First-principles data

[r2SCAN] BiAg2Mg2Sb (#74): V/N = 23 Å^3/atom
[PBEsol] Hf3Si2 (#127), Sb_Si defect, 1/12 substitution: ΔE_sub = 1.2 eV
[r2SCAN] CaY2Te3 (Immm), (010) surface, 6.1 Å film: ⟨d_NN⟩ = 3.084 Å, vertical distance between the film's topmost and bottommost nuclei = 3.797 Å, minimum distance between any two atoms = 3.064 Å
[HSE06] Al4ZnIr5 (#123): N(E) within ~0.2 eV of E_F = 0.097 states/eV per atom
[r2SCAN] Ga4Zr8CN3 (#164), Ga_Zr^0 defect (site 3 of 4), cell size N_atoms = 48: N(E) within ~0.4 eV of E_F = 0.339 states/eV per atom
[r²SCAN+D3(BJ)-ATM] AlBiTe3 (#11): V/N = 37 Å^3/atom
[TASK] CrMgCs2H6 (#164): largest single-site spin moment (m_max) = 2.136 μB
[r2SCAN] Zn2HgTe3 (#6), v_Zn^0 defect (site 4 of 4), 24-atom cell, μ_i = μ_i(pure element): E_f = 2.3 eV
[PBEsol] InNbHfC (#164), v_C^0 defect (next to 6 Nb), cell size N_atoms = 32: N(E) within ~0.4 eV of E_F = 0.519 states/eV per atom
[PBEsol] AuCoFe2N (#123): magnetic moment = 1.2 μB/atom
[r²SCAN+rVV10] Zn2Ba3Ge4 (#12): N(E) within ~0.2 eV of E_F = 0.235 states/eV per atom
[ωB97X] Cu2K2GeS4 (#13), Al_Ge defect, 1/4 substitution: calculated energy of the lowest unoccupied state relative to the highest occupied state = 4.724 eV, M_tot per cell = 1 μB, largest single-site spin moment (m_max) = 0.166 μB
[PBEsol] BaYB12 (Fm-3m), K substituting for Ba, 1 in 4: ΔE_sub = 1.9 eV
[PET-MAD-S 1.6 (machine-learned potential)] (110) Ir4Mg surface (#87), 8.6 Å thick: surface energy per unit area = 3.0 J/m²
[PBEsol+SOC] (110) neptunium diantimonide surface (#64), 4.3 Å thick: magnetic moment = 1.2 μB/atom
[MS2] ordered KI0.25Cl0.75 (#221) (remark: doubtful: it includes the strain energy of another functional's geometry): ΔH_mix relative to KCl (Fm-3m) and KI (Fm-3m) = 48.19 meV per atom
[HSE06] (11-20) Bi2BaO6 surface (#162), 5.6 Å thick: ⟨d_NN⟩ = 2.076 Å, vertical distance between the film's topmost and bottommost nuclei = 4.825 Å, minimum distance between any two atoms = 1.933 Å
[HSE06] (11-20) rhombohedral strontium monouranate surface, 7.8 Å thick: calculated bandgap energy = 3.6 eV
[r2SCAN] (11-20) NaCsPH surface (#156), 5.1 Å thick: calculated bandgap energy = 0.7 eV
[r²SCAN+rVV10] Co8Al (I4/mmm) (remark: doubtful: it includes the strain energy of another functional's geometry): formation enthalpy = -0.1 eV atom⁻¹
[PBEsol] (100) RuNiBaGe2 surface (#119), 4.0 Å thick: surface energy per unit area = 1.3 J/m²
[PBEsol] CaSrBa2Se4 (#10): hole effective mass (harmonic mean over directions) = 0.442 m_e, G_Hill = 25.88 GPa, E_Hill = 64.86 GPa, Hill-averaged Poisson ratio = 0.253, v_L (polycrystal) = 4.048 km s⁻¹, polycrystalline transverse sound velocity = 2.327 km s⁻¹
[rev-vdW-DF2] (100) AlIn2N2As surface (#44), 3.7 Å thick (remark: doubtful: it includes the strain energy of another functional's geometry): surface energy per unit area = 0.8 J/m²
[r²SCAN+rVV10] Sc2Sb2SeS5 (Pm): V/N = 24 Å^3/atom
[PBEsol] Ti3AlO (Cmcm): V/N = 13 Å^3/atom
[r²SCANh] orthorhombic copper metagermanate (#51), Bi_Ge defect, doped with 12.5% bismuth (remark: not the ground state; doubtful): calculated widest gap in the density of states around E_F = 1.181 eV [lab value: undoped CuGeO3 (Pmma): optical gap 3.5 eV (roughly, at an unstated temperature, from the absorption edge)]
[PBEsol] NaCaCrH6 (F-43m), Mn substituting for Cr, 1 in 4: calculated widest gap in the density of states around E_F = 1.274 eV, calculated energy of the lowest unoccupied state relative to the highest occupied state = 0.000 eV
[r²SCAN+D3(BJ)] InGa5Se2S4 (Cm), sheet, 2 layers: cleavage energy = 0.3 J/m²
[LDA] (100) Ti2CaN3 surface (#71), 9.9 Å thick: WF = 2.2 eV
[PBEsol] (100) GaNiRuV surface (#119), 5.7 Å thick: surface energy per unit area = 2.6 J/m²
[HSE06] Pb2SrBa7Te10 (#38): average nearest-neighbor distance around Ba (CN = 6) = 3.470 Å
[HISS] MoIr2Al (P4/mmm), (110) surface, 4.0 Å film (remark: doubtful: it includes the strain energy of another functional's geometry): surface energy per unit area = 3.2 J/m²